Simulation summary

orthorhombic Al1 B1 N1 Sb1 (space group #25) by PET-MAD-S 1.6 (machine-learned potential) => cell volume per atom 14.7 A^3/atom
triclinic Cu1 H12 N2 O6 Sn1 (space group #2) by rev-vdW-DF2 => cell volume per atom 7.7 A^3/atom; vs experimental value: volume 7.88 Å³/atom (diffraction)
orthorhombic Ge1 Ni1 Pd1 Si1 (space group #31) by DFT-PBE => cell volume per atom 14.5 A^3/atom
orthorhombic Si4 Ti3 Zr1 (space group #47), under biaxial strain of +0.8% in the (010) plane by DFT-PBEsol => cell volume per atom 15.1 A^3/atom
tetragonal Co1 Fe1 Ni1 (space group #107), at p = 16 GPa by MACE-MPA-0 (machine-learned potential) => cell volume per atom 10.4 A^3/atom
monoclinic Al2 As5 In3 (space group #8), under biaxial strain of +1.5% in the (100) plane by MACE-MPA-0+D3(BJ) (machine-learned potential) => cell volume per atom 26.5 A^3/atom
tetragonal In1 Li1 O1 (space group #123) by DFT-r2SCAN => cell volume per atom 13.3 A^3/atom
La2ZnZrO6 (space group Fm-3m) by MACE-MPA-0+D3(BJ) (machine-learned potential) => cell volume per atom 13.3 A^3/atom